First-principles data

When MgCdZnO<sub>3</sub> (No. 44) is calculated with DFT-PBEsol, the atomic volume is 13.2 Å^3/atom.
When ordered Sc<sub>0.5</sub>In<sub>0.5</sub>N (No. 123) is calculated with WC, the atomic volume is 12.1 Å^3/atom.
We ran DFT (LDA) on GeSe (No. 139) and found that its atomic volume is 20.8 Å^3/atom. When GeSe (Pnma) is measured, the volume is 22.57 Å³/atom (diffraction).
When ordered Hf<sub>0.75</sub>Ti<sub>0.25</sub>O<sub>2</sub> (No. 121) is calculated with MACE-MPA-0 (machine-learned potential), the atomic volume is 11.1 Å^3/atom.
When ordered Sc<sub>0.25</sub>In<sub>0.25</sub>Al<sub>0.5</sub>N (No. 6) is calculated with DFT (LDA), the atomic volume is 12.1 Å^3/atom.
We ran PET-MAD-S 1.6 (machine-learned potential) on ordered Hf<sub>0.25</sub>Zr<sub>0.25</sub>Ti<sub>0.5</sub>S<sub>2</sub> (No. 1) and found that its atomic volume is 18.7 Å^3/atom.
We ran DFT-PBE on ordered LiTa<sub>0.5</sub>Nb<sub>0.5</sub>O<sub>3</sub> (No. 5) and found that its atomic volume is 12.5 Å^3/atom.
We ran DFT-PBE on Sr<sub>3</sub>CrN<sub>3</sub> (No. 176) and found that its atomic volume is 19.8 Å^3/atom.